First-principles data

| formula | symmetry | functional | remark | result | experiment |
|---|---|---|---|---|---|
| WMoC | I-4m2 | PET-MAD-S 1.6 (machine-learned potential) | - | single-crystal elastic constant C44 108.6 GPa; Poisson's ratio (Voigt–Reuss–Hill average) 0.295; polycrystalline P-wave velocity 6.112 km/s; transverse elastic wave velocity in the polycrystal 3.295 km/s; Debye temperature from elastic constants 472.8 K | - |
| purple plague (AuAl2) | Fm-3m | PET-OMAD-S (machine-learned potential) | without LO-TO splitting | highest Γ-point phonon frequency 260 cm^-1 | - |
| hexagonal close-packed Zn | - | PBEsol | doubtful: the k-mesh, or the interpolation on it, may be too coarse | length of lattice vector a 2.637 angstrom; c 4.652 angstrom; ρ_calc 7.750 g/cm3; mean nearest-neighbor separation 2.637 angstrom; shortest Zn–X distance (X in the first shell) 2.637 angstrom; largest Zn–ligand distance in the first coordination shell 2.780 angstrom | a = 2.665, c = 4.947 Å (293 K), density = 7.14 g/cm³ (distorted hcp, 298 K) |
| rock-salt ScN | Fm-3m | PBE | - | volume 11.4 A^3/atom | volume = 11.46 Å³/atom (diffraction) |